DFT (PBEsol) gives BeCo (Pm-3m) a volume of 8.6 Å³/atom. When it is measured, the volume is 8.85 Å³/atom (diffraction). PET-MAD-S 1.6 (machine-learned potential) predicts that PbZnTe2 (P-4m2) has a volume of 37.1 Å³/atom.